Crystal & Symmetry & System & Functional & Volume per atom [Å3/atom] & expt. \\
\hline
cubic BiK₂O₆Ta & Fm3̄m & - & DFT (PBE) & 14.0 & - \\
orthorhombic GeSi & Pmma & at 6 GPa & DFT (PBEsol) & 20.0 & - \\
CdI2-type magnesium diiodide & - & (0001) in-plane biaxial strain of +0.8% & optB88-vdW & 35.6 & unstrained MgI2 (P-3m1): volume 34.18 Å³/atom (150 K, diffraction) \\
Hg4Zn4S3Te5 & P3m1 & - & Stillinger-Weber (force field) & 27.1 & - \\
orthorhombic Al₃CuNb₂Ru₄ & Amm2 & - & PET-MAD-S 1.6 (machine-learned potential) & 14.4 & - \\
orthorhombic lead zirconate titanate 50/50 & Amm2 & - & PW91 & 14.2 & - \\
monoclinic CdO₂Sn & P2₁/m & - & PET-MAD-S 1.6+D3(BJ) (machine-learned potential) & 16.7 & - \\
tetragonal HfO₆Zr₂ & I4/mmm & at 6 GPa & PET-OMAD-S (machine-learned potential) & 10.5 & - \\
trigonal Hf₂Se₃Te & P3m1 & - & PBE+D3(BJ) & 25.3 & - \\
L12 Au3Ag & Pm-3m & - & WC & 17.2 & - \\
NaSc2AuO4 & C2/m & -1.6% uniaxial strain along [100] & DFT (PBE) & 14.3 & - \\
rhombohedral distrontium nitride & R3̄m & - & r2SCAN+rVV10 & 29.5 & - \\
rhombohedral AlN₄ScY₂ & R3̄m & ordered R3m structure with 40% unlike-atom pairs & DFT (PBEsol) & 12.0 & - \\
Sn2SeTe & R-3m & - & SevenNet-l3i5 (machine-learned potential) & 30.1 & - \\
cubic CuSe₄V₂ & Fd3̄m & - & DFT (PBEsol) & 19.3 & - \\
SnMgO2 & P4mm & - & DFT-LDA & 16.4 & - \\
monoclinic InNa₅S₂Se₂ & P2₁ & uniaxial [001] strain of -0.5% & PET-MAD-S 1.6 (machine-learned potential) & 24.7 & - \\
tetragonal Al₂CoRh & P4/mmm & uniaxial [100] strain of -0.75% & RPBE & 12.8 & - \\
tetragonal CoNi₂Si₆ & I4/mmm & - & r2SCAN+rVV10 & 12.6 & - \\
AlB2-type calcium disilicide & - & - & LAK & 20.2 & CaSi2 (P-3m1): volume 22.25 Å³/atom (diffraction) \\
orthorhombic B₆Fe₄La₃Ru₄ & Fmm2 & - & DFT (PBEsol) & 12.7 & - \\
monoclinic NbO₁₀SbTa₂ & Pm & uniaxial [100] strain of -1% & DFT (PBE) & 14.0 & - \\
rhombohedral Al₂O₆SrTi & R32 & at 3 GPa & DFT (PBEsol) & 9.9 & - \\
tetragonal Ba₂CsI₆Rb & P4/mmm & at 2 GPa & PET-MAD-S 1.6 (machine-learned potential) & 53.1 & - \\
tetragonal Ba₃BiCa₃GaO₂ & P4̄m2 & - & DFT-LDA & 25.0 & - \\
cubic Ba₂O₆TiZr & Fm3̄m & at 5 GPa & PET-OMAD-S+D3(BJ) (machine-learned potential) & 12.9 & - \\
orthorhombic AuNi₅Zn₆ & Pmmm & uniaxial [100] strain of -0.5% & PET-OMat-S (machine-learned potential) & 12.7 & - \\
tetragonal CaO₆PbTiZr & P4mm & - & DFT (PBEsol) & 13.0 & - \\
tetragonal Ba₂NbO₆Sc & P4/mmm & - & DFT (PBE) & 14.3 & - \\
hexagonal CuMg₂ & P6₂22 & uniaxial [11̄00] strain of -1% & PET-MAD-S 1.6 (machine-learned potential) & 17.6 & unstrained CuMg2 (Fddd): volume 18.22 Å³/atom (diffraction) \\
monoclinic InN₄ScY₂ & P2/m & - & MACE-MPA-0+D3(BJ) (machine-learned potential) & 13.1 & - \\
trigonal hafnium(IV) telluride & P3̄m1 & at 8 GPa & DFT-LDA & 24.1 & - \\